Calculated properties

Task: estimate the r2SCAN result for La2Rh (Pnnm) (elements: metals) (remark: another defect is cheaper).
Answer: lowest E_f (antisite pair) 3.80 eV

Task: estimate the HSEsol result for Cs24Sn7As2Te23 (P1).
Answer: calculated energy band gap 1.33 eV

Q: What does r2SCAN give for CrNb14O15 (Pmmm)?
A: The largest atom-resolved magnetic moment is 2.24 μ_B, the μ_0M is 0.00 T, the magnitude of the spin polarization at the Fermi level is 0.00 % and the E(lowest non-FM order) − E(FM) is -55 meV per magnetic atom.

Q: What does r2SCAN give for Li2Ti3N4 (R-3m)?
A: The modulus of rigidity is 150 GPa and the modulus of elasticity in tension is 352 GPa.

Task: estimate the RPBE result for the (0001) surface of Ni3GeTe2 (P6_3/mmc).
Answer: DFT-RPBE CO adsorption energy -0.01 eV

Q: What does r2SCAN+rVV10 give for EuMgHg10Se4S8 (P1) (remark: the magnetic order is undecided)?
A: The largest atom-resolved magnetic moment is 6.69 μ_B, the μ_0M is 0.13 T and the E(lowest non-FM order) − E(FM) is 0.0 meV per magnetic atom.

In the lab, Lu2MgS4 (Fd-3m) shows a volume of 23.44 Å³/atom (diffraction).
Q: What does HSEsol give for Lu2MgS4 thiospinel?
A: The atomic volume is 23.1 A^3/atom.

Task: estimate the r2SCAN result for BeZrN2 (Cm).
Answer: calculated energy band gap 2.00 eV

In the lab, YB2 (P6/mmm) shows a density of 5.07 g/cm³ (AlB2 type, calculated from lattice constants, X-ray density).
Q: What does r2SCAN give for AlB2-type yttrium diboride?
A: The ρ is 5.04 g/cm3, the formation energy ΔE_cp relative to the most competing phases is -5 meV/atom, the cohesive energy per atom is 6.13 eV per atom and the electronic density of states at the Fermi level N(E_F) is 0.28 per eV per atom.

Task: estimate the r2SCAN result for Mg35P (P-6m2).
Answer: ρ 1.84 g/cm3, formation energy ΔE_cp relative to the most competing phases 60 meV/atom, cohesive energy per atom 1.76 eV per atom and electronic density of states at the Fermi level N(E_F) 0.40 per eV per atom

Q: What does r2SCAN give for the (0001) surface of Sc2HfTaRu4 (R-3m)?
A: The E_surf is 2.69 J/m2.

Task: estimate the HSE06 result for Ca4LaAsTe4 (I4/m).
Answer: calculated energy band gap 1.43 eV